First-principles data

r²SCAN run on Mg4Si3GeN8 (P1), -1.2% uniaxial strain along [010] finished: volume = 11 Å³ per atom
rVV10 run on Zr3SSe5 (P3m1) finished: volume = 26 Å³ per atom
r²SCAN run on monoclinic MgBi₂O₄ (C2/m) finished: volume = 15 Å³ per atom
GGA-PBEsol run on cubic Pd (Fm3̄m), -1.6% biaxial strain in the (110) plane finished: volume = 14 Å³ per atom; vs lab value: unstrained Pd (Fm-3m): volume 14.75 Å³/atom (diffraction)
HSE run on Ti6O (P-31m), +2.4% uniaxial strain along [0001] finished: volume = 15 Å³ per atom; vs lab value: unstrained Ti6O (P-31m): volume 15.43 Å³/atom (diffraction)
MS0 run on monoclinic GaAl₂N₂P (Cm), +1.2% biaxial strain in the (100) plane finished: volume = 14 Å³ per atom
r²SCAN+D3(BJ) run on trigonal Sr₂CdCl₆ (P3̄1m), at 1.5 GPa finished: volume = 28 Å³ per atom
GFN1-xTB (tight binding) run on bixbyite Ga₂O₃ finished: volume = 11 Å³ per atom; vs lab value: Ga2O3 (C2/m): volume 10.44 Å³/atom (273 K, diffraction)
GGA-PBEsol run on La2Ag3AuSi4 (C222), at 3 GPa finished: volume = 19 Å³ per atom
PET-MAD-S 1.6 (machine-learned potential) run on orthorhombic Fr₂Rb₆TeSe₃ (Fmm2) finished: volume = 47 Å³ per atom
SevenNet-l3i5 (machine-learned potential) run on monoclinic In₃GaSb₂As₂ (Cm) finished: volume = 31 Å³ per atom
r²SCAN run on monoclinic Rb₂HfCl₂I₄ (C2/m) finished: volume = 39 Å³ per atom